AlCu intermetallic (Pm-3m), at a pressure of 4 GPa
functional: EAM (force field)
volume: 11.3 Å³ per atom
measured: AlCu (C2/m) at ambient pressure: volume 14.03 Å³/atom (diffraction)

Y₂Sc₂AlN₅ (yttrium scandium aluminum nitride) (Cm)
functional: DFT (PBEsol)
minimum first-shell distance around Al: 2.007 Å
distance from aluminum to the furthest atom in its first coordination sphere: 2.313 Å

wurtzite SiGe, +0.8% equibiaxial strain in (10-10)
functional: PET-OMat-S (machine-learned potential)
lowest Γ-point phonon frequency excluding acoustic modes (imaginary reported as negative): 74.37 cm^-1

TaNbMo₂Se₈ (tantalum niobium molybdenum selenide), 2D sheet, uniaxial ΔL/L0 = +0.75% along the in-plane direction orthogonal to a shortest lattice vector
functional: DFT (PBE)
work function φ: 5.45 eV

Li₂ZrMoO₆ (lithium zirconium molybdenum oxide) (R3)
functional: AM05
ΔHf: -2.47 eV atom⁻¹

perovskite potassium magnesium hydride, -0.75% equibiaxial strain in (001)
functional: PBE+D3
calculated smallest direct gap: 4.543 eV

EuPdPtAs₂ (europium palladium platinum arsenide) (P4/nmm), +3% equibiaxial strain in (001)
functional: DFT (PBE)
unit-cell parameter a: 4.622 Å
lattice parameter c: 9.540 Å
volumetric mass density: 9.831 g/cm3
mean nearest-neighbor separation: 2.680 Å
minimum first-shell distance around Pd: 2.476 Å
distance from palladium to the furthest atom in its first coordination sphere: 2.568 Å

Sc₂AlN₃ (scandium aluminum nitride) (P-3m1)
functional: DFT (LDA)
remark: doubtful: it includes the strain energy of another functional's geometry
ΔHf: -2.29 eV atom⁻¹

Li₃N (lithium nitride) (P6/mmm)
functional: AM05
lowest Γ-point phonon frequency excluding acoustic modes (imaginary reported as negative): -82.40 cm^-1

Sr₃SnZr₂O₉ (strontium tin zirconium oxide) (Cmmm), at a pressure of 12 GPa
functional: revTPSS
mh* (harmonic average over directions): 1.118 m0

NaCuSe (sodium copper selenide) (P4/nmm)
functional: PET-MAD-S 1.6 (machine-learned potential)
volume: 18.6 Å³ per atom
measured: volume 19.11 Å³/atom (diffraction)

SnSiO₄ (F-43m)
functional: GW (G0W0@PBE)
calculated bandgap: 5.83 eV

BaCa₂PAs (P4mm), -0.8% equibiaxial strain in (100)
functional: PBE+D3
calculated smallest direct gap: 1.832 eV

MgSiN₂ (magnesium silicon nitride) (P3m1)
functional: GW (G0W0@PBE)
calculated smallest direct gap: 3.171 eV
measured: MgSiN2 (Pna21): smallest direct gap 6.35 eV (film, optical transmittance)

TiSnSe₄ (titanium tin selenide), 2D sheet
functional: DFT (PBEsol)
ΔHf: -0.66 eV atom⁻¹

LaYHf₂O₇ (lanthanum yttrium hafnium oxide) (Imma), +1% equibiaxial strain in (100)
functional: SevenNet-l3i5 (machine-learned potential)
volume: 14.0 Å³ per atom

Ga4TeSeS2, sheet
functional: DFT (r2SCAN)
remark: doubtful
ionization energy: 5.57 eV

SrCaF₄ (strontium calcium fluoride) (Fd-3m)
functional: DFT (PBEsol)
ΔHf: -3.95 eV atom⁻¹

H₃Cu₂O₃Cl (R-3m), +2.4% equibiaxial strain in (10-10)
functional: DFT (PBEsol)
volume: 10.5 Å³ per atom
measured: unstrained H3Cu2O3Cl (R-3m): volume 10.50 Å³/atom (diffraction)

LuFe2O4 (C2/m), -1% biaxial strain in the (001) plane
functional: DFT (PBE)
maximum site-projected spin moment: 3.579 μB
energy difference ΔE with respect to the unstrained lattice: 2.002 meV atom⁻¹
average in-plane stress (tensile positive): -2.181 GPa

C (carbon), 2D sheet, uniaxially strained in-plane by +2%, normal to a shortest lattice vector, remaining dimensions unchanged
functional: LCBOP (force field)
lowest Γ-point phonon frequency excluding acoustic modes (imaginary reported as negative): 826.5 cm^-1

Ca₂NiO₃F (P4/nmm)
functional: DFT (r2SCAN)
net spin moment: 0.14 Bohr magnetons per atom

Pt₂Ni₂GeSi₃ (Pm), under uniaxial strain of +1.5% in the [100] direction
functional: DFT (PBE)
distance from nickel to the furthest atom in its first coordination sphere: 2.902 Å
mean ε_trans: -0.492 %

MnFe intermetallic (P4/nmm)
functional: DFT (PBEsol)
unit-cell parameter a: 2.766 Å
lattice parameter c: 5.667 Å
volumetric mass density: 8.488 g/cm3
mean nearest-neighbor separation: 2.394 Å
minimum first-shell distance around Fe: 2.408 Å
distance from iron to the furthest atom in its first coordination sphere: 2.437 Å